1. Ga7P3As3Sb (space group R3m), In substituting for Ga (site 5 of 7), 1 in 21: HISS+SOC calculated width of the largest electronic gap close to EF 0.675 eV, calculated electronic gap between occupied and empty levels 0.675 eV
2. InAl5N3As3 (space group No. 8), Se_As (site 2 of 3), substituted fraction x = 1/9: HSE06 calculated width of the largest electronic gap close to EF 0.352 eV, calculated electronic gap between occupied and empty levels 0.000 eV
3. Ga4PAs2Sb (space group No. 6), neutral Sb_As (site 1 of 2), 32-atom simulation cell: HSE06 calculated width of the largest electronic gap close to EF 0.650 eV, calculated electronic gap between occupied and empty levels 0.650 eV
4. InGa3Al4P8 (space group R3m): HSE06 calculated width of the largest electronic gap close to EF 1.875 eV, calculated electronic gap between occupied and empty levels 1.875 eV
5. AgCd2InS4 (space group No. 121): HSE03 calculated width of the largest electronic gap close to EF 1.571 eV, calculated electronic gap between occupied and empty levels 1.571 eV
6. K2TlGaF6 (space group No. 148), S_F, substituted fraction x = 1/18: HSE06 calculated width of the largest electronic gap close to EF 3.230 eV, calculated electronic gap between occupied and empty levels 1.533 eV, total magnetic moment per cell 1 μB, largest local spin magnetic moment μ_spin 0.535 μB
7. TeSe3O (space group No. 1): r²SCAN+rVV10 calculated width of the largest electronic gap close to EF 1.367 eV, calculated electronic gap between occupied and empty levels 1.367 eV
8. Sr2OTe (space group No. 129), neutral V_Sr (10-fold site), 32-atom simulation cell: DD-r²SCANH calculated width of the largest electronic gap close to EF 2.383 eV, calculated electronic gap between occupied and empty levels 2.383 eV
9. As2S5 (space group Fdd2): HSE06 calculated width of the largest electronic gap close to EF 3.099 eV, calculated electronic gap between occupied and empty levels 3.099 eV [experiment: As2S5 (amorphous): optical gap = 2.2 eV (optical absorption edge)]
10. HfZrS2Se2 (space group No. 156): r2SCAN calculated width of the largest electronic gap close to EF 0.908 eV, calculated electronic gap between occupied and empty levels 0.908 eV
11. Ga4P3As (space group No. 9), Si_P (site 1 of 3), substituted fraction x = 1/12: HSE06 (remark: doubtful: differences from other cells or methods may come from unequal k-meshes, smearings or other settings) calculated width of the largest electronic gap close to EF 1.361 eV [experiment: GaP0.75As0.25 (alloy, F-43m): band gap = 2.12 eV (300 K, indirect, single-crystal epitaxial film, optical measurement)]
12. orthorhombic LaGaO3 (space group No. 62): HSE06 calculated width of the largest electronic gap close to EF 5.525 eV, calculated electronic gap between occupied and empty levels 5.525 eV [experiment: band gap = 4.4 eV]
13. GaBAs2 (space group No. 122), neutral Ga_i, 64-atom simulation cell: vdW-DF2 calculated width of the largest electronic gap close to EF 0.676 eV, calculated electronic gap between occupied and empty levels 0.000 eV
14. Na2In2SiS6 (space group No. 9), I_S (site 1 of 6), substituted fraction x = 1/24: DD-r²SCANH calculated width of the largest electronic gap close to EF 2.216 eV, calculated electronic gap between occupied and empty levels 1.700 eV, total magnetic moment per cell 0.995 μB, largest local spin magnetic moment μ_spin 0.330 μB [experiment: undoped Na2In2SiS6 (monoclinic, Cc): band gap = 3.27 eV]
15. Pb3Cd2S5 (space group C2/m), neutral Cd-on-Pb antisite (site 2 of 2), 30-atom cell: WC calculated width of the largest electronic gap close to EF 1.216 eV, calculated electronic gap between occupied and empty levels 1.216 eV
16. Ag2Cr2O7 (space group C2/m): PBEsol calculated width of the largest electronic gap close to EF 0.807 eV, calculated electronic gap between occupied and empty levels 0.807 eV